Lattice constant a, by material and method

spinel CoNi2S4 (Fd-3m)
- calculated, DFT (PBEsol): 9.24 Å
- experiment: 9.418 Å (spinel)
- experiment: 9.43 Å (siegenite, spinel type)
- experiment: 9.424 Å (X-ray and neutron powder diffraction)

N-phase NaNbO3
- calculated, r2SCAN meta-GGA: 5.487 Å
- calculated, DFT (PBE): 5.544 Å
- calculated, DFT-LDA: 5.422 Å
- experiment: 5.486 Å (84 K, diffraction)
- experiment: 5.481 Å (12 K, neutron powder diffraction)

EuRh2As2 (I4/mmm)
- calculated, DFT (PBE): 4.063 Å
- calculated, DFT (PBEsol): 4.019 Å
- experiment: 4.075 Å (tetragonal ThCr2Si2 type, single crystal, 298 K, X-ray diffraction)

NaAl11O17 (P63/mmc)
- calculated, DFT (PBE): 5.652 Å
- calculated, DFT-LDA: 5.559 Å
- calculated, r2SCAN meta-GGA: 5.592 Å
- experiment: 5.59 Å (β-alumina)
- experiment: 5.594 Å (β-alumina, Na2O-rich, 6.2-6.8% Na2O)

Yb2O2S (P-3m1)
- calculated, r2SCAN meta-GGA: 3.723 Å
- calculated, HSE06 hybrid DFT: 3.691 Å
- experiment: 3.723 Å (La2O3 type)
- experiment: 3.722 Å (powder XRD)

K3SbSe4 (R3c)
- calculated, DFT (PBE): 11.76 Å
- calculated, DFT (PBEsol): 11.45 Å
- calculated, r2SCAN meta-GGA: 11.61 Å
- experiment: 11.375 Å (diffraction)

Lu3Ni6Si2 (Im-3m)
- calculated, DFT (PBE): 8.653 Å
- experiment: 8.659 Å

hexagonal PrH3O3
- calculated, DFT (PBE): 6.536 Å
- experiment: 6.48 Å (Y(OH)3 type)
- experiment: 6.456 Å (single crystal, single-crystal XRD)

Al4ZrC4 (P-3m1)
- calculated, DFT (PBE): 3.352 Å
- calculated, r2SCAN meta-GGA: 3.34 Å
- experiment: 3.325 Å (X-ray powder diffraction)

LaAuGe (P63mc)
- calculated, r2SCAN meta-GGA: 4.487 Å
- calculated, DFT (PBEsol): 4.477 Å
- calculated, DFT (PBE): 4.539 Å
- experiment: 4.462 Å (diffraction)

SiC (R3m)
- calculated, rev-vdW-DF2: 2.862 Å
- experiment: 3.073 Å (15R1 (cchch stacking), hexagonal axes)
- experiment: 3.079 Å (15R)
- experiment: 3.08 Å (15-layer polytype)

L21 Fe2CoGa (Fm-3m)
- calculated, DFT (PBE): 5.765 Å
- experiment: 5.767 Å (L2_1)

LaSbTe (P4/nmm)
- calculated, DFT (PBE): 4.423 Å
- calculated, DFT (PBEsol): 4.362 Å
- calculated, r2SCAN meta-GGA: 4.413 Å
- experiment: 4.399 Å (single crystal, 273 K, single-crystal X-ray diffraction)
- experiment: 4.44 Å

YbZn2Sb2 (P-3m1)
- calculated, DFT (PBEsol): 4.405 Å
- experiment: 4.445 Å (X-ray diffraction)
- experiment: 4.437 Å (trigonal CaAl2Si2 type, 173 K, single crystal x-ray diffraction)
- experiment: 4.444 Å (powder, Guinier X-ray diffraction)

NaSnS2 (R-3m)
- calculated, DFT (PBEsol): 3.849 Å
- calculated, r2SCAN meta-GGA: 3.872 Å
- experiment: 3.69 Å (trigonal structure)

Cs2TiF6 (Fm-3m)
- calculated, HSE06 hybrid DFT: 9.156 Å
- calculated, r2SCAN meta-GGA: 9.034 Å
- experiment: 8.96 Å (cubic, X-ray diffraction)